Simulation summary

WC predicts that CoCuSn2 (space group Pnnm) has a volume of 17.3 Å3/atom.
PBEsol predicts that LiPPb (space group P4₂/mmc, No. 131) has a volume of 25.3 Å3/atom.
PBE+D3(BJ) predicts that WSn2TaS8 (space group P3m1) has a volume of 19.9 Å3/atom.
Tersoff (force field) predicts that 21R-carborundum has a volume of 9.8 Å3/atom. Experimentally, SiC (P3m1) has a volume of 10.33 Å³/atom (diffraction).